Calculations on MoWSe2Te2 (P3m1) with rVV10 yield a calculated band gap of 0.7 eV. Calculations on Ba₂ZnO₃ (barium zinc oxide) (No. 71) with rigid-ion Morse (force field) yield a volume of 17 Å³/atom. Measurements on Ba2ZnO3 (C2/c) find a volume of 17.36 Å³/atom (diffraction). With SCAN+rVV10, we obtain for Cu₂ZnIn₂Se₅ (copper zinc indium selenide) (No. 8) (remark: doubtful: it includes the strain energy of another functional's geometry) a formation energy of -0.5 eV/atom. With PBEsol, we obtain for RuPSe (No. 14) an elastic Debye temperature of 510.9 K. With HSE06, we obtain for InHCl (I4/mmm) (at 6 GPa) a lattice constant a of 3.908 Å, a density of 4.393 g/cm³ and a longest distance from Cl to its first shell of neighbours of 2.950 Å. Calculations on Ta₂W₃Ti₂ intermetallic (No. 166) (cell parameters taken from Ta₂W₃Mo₂) with BEEF-vdW yield a calculated band gap of 0.0 eV. Calculations on In₅P₂As₃ (No. 5) with r²SCAN yield a volume of 27 Å³/atom. With LDA, we obtain for KNaGe2H6 (Pm) an electron effective mass of 0.35 m_e. Calculations on 312 MAX phase Ti₃C₂Ge with mBEEF (remark: doubtful: it includes the strain energy of another functional's geometry) yield a formation energy of -0.9 eV/atom. With PBEsol, we obtain for YIn₂ScO₆ (yttrium indium scandium oxide) (No. 1) (cell parameters taken from La₂YScO₆) a lowest optical phonon at the zone centre (negative if imaginary) of 52.25 cm⁻¹, a mean electronic relative permittivity of 5.035 and a long-wavelength refractive index (mean over directions) of 2.244. With r²SCAN, we obtain for Nb4B2SnTe (P-6m2) (-1.2% uniaxial strain along [11-20]) a lowest optical phonon at the zone centre (negative if imaginary) of 87.55 cm⁻¹. Calculations on SiGeS₂ (No. 8) with LDA yield an energy of mixing from SiS and GeS in the Cmc21 structure of 10.50 meV/atom and a highest zone-centre vibration of the computed cell of 546.5 cm⁻¹. With PBEsol, we obtain for Sr4NiAu (P4/mmm) (remark: without LO-TO splitting) a highest zone-center phonon of 136 cm-1. Calculations on NaLiAu2F8 (C2/m) (+3.6% biaxial strain in the (001) plane) with WC yield a volume of 14 Å³/atom. Calculations on ZnNb₂B₆ (zinc niobium boride) (No. 191) with BEEF-vdW yield a density of states within about 0.2 eV of the Fermi level of 0.200 states/eV per atom. Calculations on Sr₅EuMg₂Ag₄ intermetallic (No. 139) with PBEsol yield a density of states within about 0.4 eV of the Fermi level of 1.194 states/eV per atom, a spin polarisation near the Fermi level of 35.91 %, a shear modulus (Hill average) of 14.10 GPa, a Young's modulus (Hill average) of 36.34 GPa, an elastic constant C11 of 51.02 GPa and an elastic constant C12 of 14.95 GPa. Calculations on Ca2SbBr (R-3m) with r²SCAN yield a calculated smallest direct gap of 1.405 eV. Calculations on Ir₅CuAl₄ intermetallic (No. 123) with N12 yield a volume of 13 Å³/atom. With r²SCAN, we obtain for Ba2Sc2P2N (I4/mmm) (remark: doubtful: it relaxed to a cell whose proportions differ from the given one's by over 8%) a density of states within about 0.2 eV of the Fermi level of 0.409 states/eV per atom, a shear modulus (Hill average) of 18.48 GPa, a Young's modulus (Hill average) of 45.30 GPa, an elastic constant C11 of 136.1 GPa, an elastic constant C12 of 30.10 GPa and an elastic constant C13 of 6.31 GPa. Calculations on CdRuNiPb (F-43m) with PBEsol yield an elastic constant C44 of 62.71 GPa and a Poisson's ratio (Hill average) of 0.409. With GAM, we obtain for InAl₄P₄Sb (No. 160) (remark: without LO-TO splitting) a highest zone-center phonon of 462 cm-1. With PBEsol, we obtain for KTlH₂Br₄ (No. 97) an elastic Debye temperature of 143.3 K. With SCAN, we obtain for rock-salt MgSe (No. 225) ((110) biaxial strain, ε∥ = +4.5%, ε⊥ = 0) a calculated smallest direct gap of 2.628 eV. Experiment gives unstrained MgSe (zincblende, F-43m) a band gap of 4.0 eV. With vdW-DF3-opt1, we obtain for KRb₄CuO₂Se (No. 123) an electron effective mass of 0.53 m_e.